crystal; symmetry; case; functional; remark; result; observed
SbSiTe3; C2/m, no. 12; -; HSE06+D3; -; E_form -0.11 eV per atom; -
Ti9Ge4Si3; I-42m, no. 121; -; DFT-PBEsol; -; computed band-gap energy 0.00 eV; -
Ti7Fe17Si8; Fm-3m, no. 225; -; DFT (r2SCAN); -; "D_calc 7.01 g cm⁻³; E_hull (compound itself excluded from the hull) 27 meV/atom; cohesion energy 5.13 eV per atom; density of states at the Fermi energy 0.26 per eV per atom"; -
Zr3O2; R-3c, no. 167; -; DFT (r2SCAN); -; "degree of current spin polarization (negative when minority-spin dominated) 0.00 %; smallest principal plasma frequency 1.46 eV; largest plasma energy ħω_p along any direction 1.92 eV; ρλ product 60.2 10⁻¹⁶ Ω m²; (ρλ)_min (best transport axis) 42.5 10⁻¹⁶ Ω m²; resistivity–mean free path product along the least favorable axis 76.0 10⁻¹⁶ Ω m²"; -
YMg2; Fd-3m, no. 227; -; DFT (r2SCAN); -; bulk modulus 44 GPa; -
LiBeP; P63mc, no. 186; temperature: 300, grain: 20; r²SCAN+rVV10; -; "largest eigenvalue of κ_lat (r2SCAN, phonon BTE, T = 300 K) 12.21 W/m·K; direction-averaged phonon thermal conductivity of the isotopically pure crystal at 300 K from the Boltzmann transport equation with r2SCAN 12.34 W/m·K; fractional four-phonon contribution to the inverse lifetime of heat-carrying phonons at 300 K from Boltzmann transport theory at the r2SCAN level 7.5 %; κ-weighted median phonon MFP (r2SCAN, BTE, 300 K) 19.7 nm; a-axis lattice thermal conductivity at 300 K (r2SCAN, phonon BTE) 12.21 W/m·K; κ_lat,b (300 K, BTE, r2SCAN) 12.21 W/m·K"; -
Ag4Ni3O8; C2/m, no. 12; -; r²SCAN+U+rVV10; -; "modulus of rigidity (G) 42 GPa; modulus of elasticity 113 GPa"; -
CaCuO2; P4/mmm, no. 123; -; r²SCAN+U; -; E_form -2.05 eV per atom; -
K2Cd2Te3; C2/c, no. 15; -; r²SCAN+rVV10; -; bulk modulus 22 GPa; -
TaNbMoSi6; P2/m, no. 10; -; DFT (r2SCAN); -; E_form -0.42 eV per atom; -
(131) Mo3C2 surface; C2/m, no. 12; -; DFT (LDA); -; work function 4.62 eV; -
MgAl3ON3; Pmn21, no. 31; -; DFT (r2SCAN); -; mean atomic volume 10.8 Å^3/atom; -
CaHfNi2Sb2; I-42d, no. 122; -; DFT (r2SCAN); -; mean atomic volume 19.9 Å^3/atom; -
(0001) BaHg5 surface; P6/mmm, no. 191; -; DFT (r2SCAN); perhaps lowered by a distortion; specific surface energy 0.32 J/m2; -
ZnInGeAs3; C2221; -; r²SCAN+rVV10; -; E_form -0.24 eV per atom; -
NiPtS2Br2; R-3m, no. 166; -; Boltzmann equation in r²SCAN+rVV10; -; "wave-like tunneling fraction of the lattice thermal conductivity at 300 K from the Boltzmann transport equation with r2SCAN 0.26 %; r2SCAN+vdW average phonon linewidth-to-frequency ratio at 300 K 0.7 %"; -
CaPb3Te4; Pm-3m, no. 221; -; r²SCAN+rVV10; -; low-frequency dielectric constant 132.0; -
calcite-type FeBO3; R-3c, no. 167; wavelength: 193; HSE06 with independent particles; -; "α at 193 nm based on the HSE06 electronic structure 36.91 per μm; independent-particle optical dielectric constant from the HSE06 band structure 3.95; Abbe value based on the HSE06 electronic structure 17.8"; -
Ta2Si; I4/mcm; spin-orbit: if heavy; the Boltzmann equation for a metal (r²SCAN, scaled by Ziman's formula, with PBEsol's spin-orbit correction); -; phonon-limited resistivity at 77 K from the Ziman formula (r2SCAN, including any spin-orbit correction) 6.52 uOhm cm; -
Nb8Re2O7; P4/mmm, no. 123; -; DFT (r2SCAN); -; bulk modulus 263 GPa; -
Na8CaPd; Cmcm; -; r²SCAN, for the best-conducting or the mean polarisation; -; lowest plasmon resonance energy (max-conductivity or avg. polarization) 6.56 eV; -
NdLuSc2O6; P21/m; (100) surface; DFT (r2SCAN); -; specific surface energy 1.44 J/m2; -
MnCo2Ga4; P4/mmm; -; DFT (r2SCAN); the magnetic order is undecided; "largest atomic magnetic moment 3.10 Bohr magnetons; magnetisation μ0M 0.00 T; absolute DOS spin polarization at EF 0.00 %; energy advantage of parallel spin alignment over the best alternative arrangement -2 meV per magnetic atom"; -
hexagonal Y2O2S; P-3m1; -; DFT (r2SCAN); -; net magnetic moment μ 0.00 μB/atom; -
CsIn5Te8; P2, no. 3; temperature: 600, bands: hse06, carriers: holes, doping: 19; strained cells' levels (r²SCAN, without spin-orbit coupling); -; hole deformation potential 1.7 eV; -
cubic CoO; Fm-3m, no. 225; -; r²SCAN+U; -; mean atomic volume 9.7 Å^3/atom; volume = 9.68 Å³/atom (diffraction)
zircon-type YAsO4; I41/amd; -; DFT (r2SCAN); -; computed band-gap energy 4.87 eV; -
NbTc2N2; R-3m; -; vdW-DF-cx; -; E_form -0.62 eV per atom; -
Pt3Ge2Sb; Cmcm, no. 63; -; r²SCAN+rVV10; -; net magnetic moment μ 0.00 μB/atom; -
La2Au3In5; Cmc21, no. 36; -; DFT (r2SCAN); -; bulk modulus 78 GPa; -
Sc2MgZrB4N2; R-3m, no. 166; -; DFT (r2SCAN); -; mean atomic volume 10.6 Å^3/atom; -
ScNi2Cu2Zn; Cmmm, no. 65; -; DFT-PBEsol; -; net magnetic moment μ 0.00 μB/atom; -